* La3YO6 (P3m1), (11-20) surface, 5.8 Å film: PBEsol surface energy 1.17 J/m2
* Zr3SnO8 (I-42m): r2SCAN volume 11.4 Å³/atom
* Li$_{2}$FCl (P3m1), (11$\bar{2}$0) facet, 7.1 Å thick: PBE electron affinity 1.67 eV
* WMoGe2Si2 (P4mm), Ga substituting for Ge (next to 1 Mo, 5 Si and 4 W), 12.5% Ga: PBEsol density of states within about 0.4 eV of the Fermi level 0.212 states/eV per atom
* SbVC$_{2}$ (R3m), neutral Sb on the vanadium site, 28-atom cell, chemical potentials of the pure elements: LDA (remark: doubtful: it includes the strain energy of another functional's geometry) formation energy 1.79 eV
* Ag$_{3}$In$_{2}$BiO$_{6}$ (C2/m), (010) facet, 15.3 Å thick: HSEsol computed band gap 2.51 eV
* WMoSi$_{4}$ (I4$_{1}$/amd), (001) facet, 3.9 Å thick: PBE density of states within about 0.2 eV of the Fermi level 1.103 states/eV per atom
* WMoS$_{3}$Te (Pm): PET-OMat-S+D3(BJ) (machine-learned potential) bulk modulus 56 GPa
* AlVC$_{2}$ (R3m), (11$\bar{2}$0) facet, 4.9 Å thick: PBEsol surface energy 2.25 J/m2
* Ru$_{2}$Pt (Immm): BLYP density of states within about 0.2 eV of the Fermi level 0.864 states/eV per atom, mean Fermi velocity 4.729 10⁵ m/s
* Ga$_{2}$Al$_{3}$As$_{3}$Sb$_{2}$ (R3m): PET-OMat-S (machine-learned potential) elastic constant C44 29.32 GPa
* HfZrTi$_{2}$O$_{8}$ (Pm), Nb on the Ti site (site 2 of 2), 1 in every 4 substituted: PBEsol lattice constant a 6.239 Å, lattice constant b 3.912 Å, lattice constant c 9.294 Å, mean distance from the doped site to its 5 nearest neighbours 1.946 Å, change in volume per atom 1.716 %
* PtPdGe$_{2}$ (Pmn2$_{1}$): PBEsol volume 16.0 Å³/atom
* Nb$_{6}$BiSb (Pm$\bar{3}$), neutral Sb monovacancy, calculated in a cell of 32 atoms: r2SCAN (remark: doubtful) density of states within about 0.4 eV of the Fermi level 0.772 states/eV per atom
* BaInBO$_{3}$F$_{2}$ (P$\bar{6}$2c), Be on the B site, 1 in every 6 substituted: PBEsol substitution energy 3.37 eV
* Mg$_{2}$Zn$_{3}$Te$_{5}$ (Cm), Bi on the Zn site (site 3 of 3), 1 in every 9 substituted: MACE-MPA-0 (machine-learned potential) substitution energy 1.54 eV
* CoWP (Pnma), (010) surface, 5.6 Å film: PBE work function 4.85 eV
* WGeSi (Cmcm), (010) facet, 16.1 Å thick: PBE surface energy 1.82 J/m2
* PtNiGeSi (Pmn21): PBEsol volume 14.1 Å³/atom
* In3GaO6 (R3): WC formation energy -1.67 eV/atom
* SbVSe$_{4}$ (P2/m), freestanding sheet, N = 2 layers: LDA computed band gap 0.00 eV
* GaInAsSb (R3m), (11$\bar{2}$0) facet, 6.6 Å thick: WC computed band gap 0.23 eV
* Sb$_{4}$SeS$_{2}$Te$_{3}$ (P1): LDA (remark: doubtful: the gap is so narrow that the bands may be inverted) electron effective mass 0.17 m_e
* Ni$_{2}$TlS$_{2}$ (I4/mmm): PET-MAD-S 1.6 (machine-learned potential) volume 18.2 Å³/atom [measured: volume 18.36 Å³/atom (diffraction)]